Computed values

- rock-salt ClLi, r2SCAN-optimized structure: r2SCAN with independent particles and G0W0's gap high-frequency dielectric constant 2.68 [measured: electronic permittivity 2.78]
- orthorhombic Ir2S3 (space group Pbcn): RPBE atomic volume 16.3 A^3/atom
- rhombohedral AsI3 (space group R-3): HSE atomic volume 47.6 A^3/atom [measured: volume 40.19 Å³/atom (diffraction)]
- RbCuZrS3 (space group Cmcm), on the r2SCAN structure: LC-ωPBE theoretical E_g^dir 6.13 eV [measured: band gap 1.44 eV (diffuse reflectance)]
- orthorhombic CsDyTe3Zn (space group Cmcm): LAK lattice constant a 4.495 angstrom, lattice parameter b 17.163 angstrom, cell length c 11.867 angstrom [measured: a = 4.384, b = 16.709, c = 11.619 Å (153 K, diffraction, on the paper's own axes)]
- B33 ZrNi (space group Cmcm): r2SCAN+D3 ΔH_f -0.46 eV/atom [measured: formation enthalpy -101 kJ/mol, or -0.523 eV per atom (give or take 0.016, by direct synthesis calorimetry)]
- rhombohedral perovskite Cl3CsGe: rVV10 atomic volume 30.4 A^3/atom
- orthorhombic Se5Th2 (space group Pbcn): SCAN lattice constant a 7.973 angstrom, lattice parameter b 10.736 angstrom, cell length c 7.983 angstrom [measured: a = 7.922, b = 10.716, c = 7.938 Å (diffraction, on the paper's own axes)]
- B1 NY, r2SCAN-optimized structure: evGW0 theoretical bandgap energy 1.11 eV [measured: band gap 1.5 eV]
- antifluorite Be2C: BEEF-vdW ΔH_f -0.21 eV/atom [measured: formation enthalpy -117 kJ/mol (298 K, solution calorimetry in hydrochloric acid)]
- wurtzite-stannite CdCu2GeS4 (space group Pmn21): r2SCAN0 lattice constant a 7.705 angstrom, lattice parameter b 6.547 angstrom, cell length c 6.293 angstrom [measured: a = 7.705 Å (powder X-ray diffraction, on the paper's own axes)]
- hexagonal Lu (space group P63/mmc): rev-vdW-DF2 longitudinal sound speed 3.04 km/s, transverse sound velocity 1.82 km/s, Debye temperature T_D 197 K [measured: longitudinal speed of sound 2.765 km/s (293 K), transverse speed of sound 1.574 km/s (293 K), Debye temperature 183 K (calorimetric, limit T to 0 K)]
- spinel Ga2O4Zn: HSEsol (remark: the highest of several) zone-centre longitudinal optic mode frequency 693 1/cm
- cubic CdS (space group F-43m): PBE+D3 elastic stiffness c33 70.1 GPa, elastic stiffness c44 24.3 GPa, elastic stiffness c66 24.3 GPa
- rock-salt AsYb: OFR2 lattice constant a 5.712 angstrom [measured: a = 5.698 Å (NaCl type)]
- NaCl-type BaTe, geometry optimized at the r²SCAN+rVV10 level: r2SCANh theoretical E_g^dir 2.83 eV